| Crystal | Space group | System | Method | Remark | Volume per atom [Å3/atom] | measured |
|---|---|---|---|---|---|---|
| Ni2CoGaO6 | R3 | +2% biaxial strain in the (0001) plane | DFT-PBEsol | - | 9 | - |
| Ba4GaO8Ta | Cmmm | - | DFT (r2SCAN) | - | 16 | - |
| Ge2Na2Se5 | P21/c | - | DFT (r2SCAN) | - | 29 | Ge2Na2Se5 (Pna21): volume = 26.54 Å³/atom (293 K, diffraction) |
| CaYPd2As2 | P-3m1 | - | DFT-PBEsol | - | 20 | - |
| bcc elemental tin | - | under 1.5 GPa | SCAN | - | 26 | Sn (I41/amd) at ambient pressure: volume = 27.06 Å³/atom (298 K, diffraction) |
| Au6In5 | C2/m | ε_[100] = -3%, uniaxial | DFT-PBEsol | - | 20 | - |
| MgCdTe2 | Cm | Cm order with 54% unlike pairs | hybrid DFT (HSE06) | - | 35 | - |
| Ag7Zn3 | C2/m | - | PET-OMAD-S (machine-learned potential) | - | 16 | - |
| ordered Rb0.25Li0.75GaH | Pm | - | DFT-PBEsol | - | 18 | - |
| Nb10PdPt | C2/m | - | hybrid DFT (HSE06) | - | 17 | - |
| Ag3Co3Cu | Cm | - | EAM (force field) | - | 14 | - |
| Nb3Ru5Ti2 | P4/mmm | under 5 GPa | SOGGA | - | 15 | - |
| ordered InP0.2As0.6Sb0.2 | Imm2 | - | DFT (r2SCAN) | - | 29 | - |
| Co3Ga2 | P4/mmm | - | DFT (r2SCAN) | doubtful | 12 | - |
| TiCu2Al | P63/mmc | +0.75% biaxial strain in the (0001) plane | DFT-PBEsol | - | 14 | unstrained TiCu2Al (Fm-3m): volume = 13.66 Å³/atom (diffraction) |
| MnP-type ZrTe | Pnma | - | DFT (r2SCAN) | - | 25 | volume = 24.20 Å³/atom (293 K, diffraction) |